SnVZr (#129) by OFR2 -> computed band gap 0.00 eV
Ga2IrRuY (#119) by BLYP -> density of states within about 0.2 eV of the Fermi level 0.368 states/eV per atom
MgO (magnesium monoxide) (#136) by PET-MAD-S 1.6+D3(BJ) (machine-learned potential) -> volume 12.2 Å³ per atom [observed: MgO (Fm-3m): volume = 9.35 Å³/atom (300 K, diffraction)]
KTe (dipotassium ditelluride) (#55), (001)-plane biaxial strain: -2.4% by LDA -> computed smallest direct gap 1.047 eV
Cu3AsS4 (P-43m), +2.4% biaxial strain in the (001) plane by PBEsol -> volume 18.1 Å³ per atom [observed: unstrained Cu3AsS4 (Pmn21): volume = 18.46 Å³/atom (diffraction)]
SnNi3La2 (#187), in the La2Ni3Ge lattice by HSE06 -> density of states within about 0.2 eV of the Fermi level 0.513 states/eV per atom
ordered PbZnS0.5TeSe0.5 (#6) by PBEsol -> shear modulus (Hill average) 12.87 GPa, Young's modulus (Hill average) 34.55 GPa, Poisson's ratio (Hill average) 0.342, longitudinal speed of sound in a polycrystal 2.813 km/s, transverse speed of sound in a polycrystal 1.378 km/s
ordered WGe0.5Si1.5 (#8) by MACE-MPA-0 (machine-learned potential) -> bulk modulus 273 GPa
B1 lead monosulfide by r²SCAN -> volume 26.7 Å³ per atom [observed: volume = 25.91 Å³/atom (150 K, diffraction)]
ordered NaLiCdSe1.5S0.5 (#5) by PBEsol (remark: doubtful) -> mean electronic relative permittivity 5.859, long-wavelength refractive index (mean over directions) 2.420
ScNaFr2Br2Cl4 (#139) by r²SCAN -> static permittivity 7.6
ScKO2 (#194) by HSE06 -> computed smallest direct gap 5.958 eV